Within r²SCAN0, rock-salt rubidium hydride is found to have a calculated band gap of 4.83 eV. Experimentally, RbH (Fm-3m) has an optical gap of 4.91 eV (at an unstated temperature, by optical transmission).
Within vdW-DF3-opt2, the europium iridium silicide EuIr2Si2 [I4/mmm] is found to have a spin moment of Eu of 6.60 μB.